Calculated properties

1. CaCu3Zn2 (Amm2): DFT (r2SCAN) cell volume per atom 15.6 Å³ per atom
2. NaOH (P2_1/c): r2SCAN+rVV10 cell volume per atom 9.7 Å³ per atom; vs lab value: NaOH (P21/m): volume = 10.98 Å³/atom (diffraction)
3. PrYCl6 (P-6): DFT (r2SCAN) cell volume per atom 25.1 Å³ per atom
4. ThNbB4 (Cmmm): DFT (r2SCAN) cell volume per atom 11.8 Å³ per atom
5. Gd2SnBr2 (P-3m1): r2SCAN+rVV10 cell volume per atom 31.7 Å³ per atom
6. CuGaSbI (R3m): DFT-PBE cell volume per atom 29.7 Å³ per atom
7. WTeO6 (R-3): DFT (r2SCAN) cell volume per atom 12.2 Å³ per atom
8. KCo2As2 (I4/mmm): DFT-PBEsol cell volume per atom 18.6 Å³ per atom